HfMoSe4 (P-4m2)
functional: PBE
remark: doubtful
density of states N(E) averaged over approximately EF ± 0.2 eV: 0.242 states/eV per atom
spin polarisation near the Fermi level: 54.30 %

lithium hexafluoroaurate (R-3), under biaxial strain of -0.8% in the (0001) plane
functional: SevenNet-0 (machine-learned potential)
remark: without LO-TO splitting
ω_max(Γ): 572 cm^-1

FePt2Ni9 (Cmmm), under biaxial strain of +3% in the (001) plane
functional: SevenNet-0 (machine-learned potential)
E(ε) − E(0): 8.739 meV atom⁻¹
average in-plane stress (σxx + σyy)/2 (tensile > 0): 3.479 GPa

InBP2 (P3m1), uniaxially strained by +2% along [0001]
functional: r2SCAN
⟨ε⊥⟩: -0.459 %

MoCo9 (P-6m2)
functional: SevenNet-0 (machine-learned potential)
volume: 11.6 Å³ per atom

Ba2FeTaO6 (P4/mmm), -2% biaxial strain in the (001) plane
functional: PET-OMat-S (machine-learned potential)
remark: not the ground state
E(ε) − E(0): 11.23 meV atom⁻¹
average in-plane stress (σxx + σyy)/2 (tensile > 0): -6.726 GPa

NiPt (R-3m)
functional: AM05
volume: 12.9 Å³ per atom

zinc-blende zirconium carbide
functional: PBEsol
density ρ: 5.341 g/cm^3
nearest-neighbor distance averaged over all atoms: 2.184 Å
lattice parameter a: 5.045 Å
average of the 4 shortest interatomic distances from the Zr site: 2.184 Å
observed: ZrC (Fm-3m): density 6.7 g/cm³ (theoretical density)

BaSrHfPbO6 (Pmm2), on the lattice of BaSrHfTiO6
functional: HSE06
calculated band-gap energy: 3.91 eV

FeSeS (Pmn2_1), under biaxial strain of -1.2% in the (100) plane
functional: PBEsol
lowest zone-center optical phonon frequency (negative if imaginary): 166.9 cm^-1

manganese dioxide (Pnnm)
functional: PBEsol
lattice parameter a: 4.317 Å
length of lattice vector b: 4.424 Å
lattice parameter c: 2.830 Å
density ρ: 5.343 g/cm^3
nearest-neighbor distance averaged over all atoms: 1.866 Å
observed: MnO2 (pyrolusite (beta, rutile type), P42/mnm): density 5 g/cm³ (approximate value)

Pb2Bi (P6/mmm)
functional: r2SCAN
volume: 31.3 Å³ per atom

CaCdSSe (Pmm2)
functional: PET-OMat-S (machine-learned potential)
Hill shear modulus: 8.38 GPa
isotropic Young's modulus in the Voigt–Reuss–Hill (VRH) scheme: 23.53 GPa
Poisson's ratio (Voigt–Reuss–Hill average): 0.404
longitudinal sound velocity vl (polycrystalline): 3.820 km s⁻¹
transverse sound velocity vt of the polycrystalline aggregate: 1.534 km s⁻¹
Debye temperature (elastic): 165.1 K

21R-silicon carbide
functional: WC
calculated band-gap energy: 1.76 eV
observed: band gap 2.86 eV (21R, 4.2 K, indirect, exciton gap (exciton binding energy not added))

actinium iodide (P6_3/m)
functional: r2SCAN+D4
static k value: 8.8

L12 PdAu3 (Pm-3m)
functional: PBEsol
lattice parameter a: 4.027 Å
density ρ: 17.73 g/cm^3
nearest-neighbor distance averaged over all atoms: 2.848 Å

LiAgF3 (R3c)
functional: r2SCAN
density of states N(E) averaged over approximately EF ± 0.2 eV: 0.501 states/eV per atom

Ru2AsS (Pmm2)
functional: LDA
volume: 14.6 Å³ per atom

rock-salt LiCl (Fm-3m), +2% biaxial strain in the (001) plane
functional: PET-MAD-S 1.6 (machine-learned potential)
remark: without LO-TO splitting
ω_max(Γ): 228 cm^-1
observed: LiCl (Fm-3m): highest zone-centre phonon 201 cm⁻¹ (film, far-infrared transmission)

hafnium titanate (Pc), at the lattice parameters of HfZrO4
functional: r2SCAN
nearest-neighbor distance averaged over all atoms: 1.931 Å
average of the 7 shortest interatomic distances from the Ti site: 2.165 Å

Ga2TeSe (P6_3mc)
functional: vdW-DF-C09
calculated band-gap energy: 0.35 eV
observed: GaTe0.5Se0.5 (alloy, monoclinic, C2/m): band gap 1.8 eV (nanostructure, photoluminescence)

Ga4P2AsSb (Cm)
functional: PBEsol
compression modulus: 69 GPa

pyrite-type silica (Pa-3)
functional: HSEsol
calculated minimum direct band gap: 6.335 eV
observed: SiO2 (P42/mnm): optical gap 8.75 eV (single crystal, 290 K, optical absorption threshold)

Zr2Ti2Si3Ge (Pm), under biaxial strain of -1.2% in the (100) plane
functional: PET-OMat-S (machine-learned potential)
volume: 16.5 Å³ per atom

strontium hydride fluoride (F-43m)
functional: PET-OMat-S (machine-learned potential)
volume: 16.8 Å³ per atom

C15 LaIr2, uniaxial strain ∥ [110]: +2.4%, transverse dimensions constant
functional: PBEsol
E(ε) − E(0): 9.470 meV atom⁻¹
uniaxial stress (tension positive): 6.642 GPa

Be3MnAu3Li (R3)
functional: PBE
net magnetic moment μ: 0.00 μB per atom

cubic antiperovskite Ni3ZnN, at the lattice parameters of Mn3ZnN
functional: SCAN
density of states N(E) averaged over approximately EF ± 0.2 eV: 0.700 states/eV per atom
max. atomic spin moment ms: 0.000 μB

NaAs (P4/mmm)
functional: optB88-vdW
lowest zone-center optical phonon frequency (negative if imaginary): 142.9 cm^-1

ThB12 (Fm-3m)
functional: r2SCAN+SOC
density of states N(E) averaged over approximately EF ± 0.4 eV: 0.122 states/eV per atom

vanadium ditelluride, 2D sheet, at the lattice parameters of CrTe2
functional: RPBE
density of states N(E) averaged over approximately EF ± 0.4 eV: 0.778 states/eV per atom
max. atomic spin moment ms: 1.084 μB

NbTaCSi (R3m), at the lattice parameters of HfTaCSi
functional: rev-vdW-DF2
density of states N(E) averaged over approximately EF ± 0.2 eV: 0.692 states/eV per atom
average electron speed at the Fermi level: 4.857 10⁵ m/s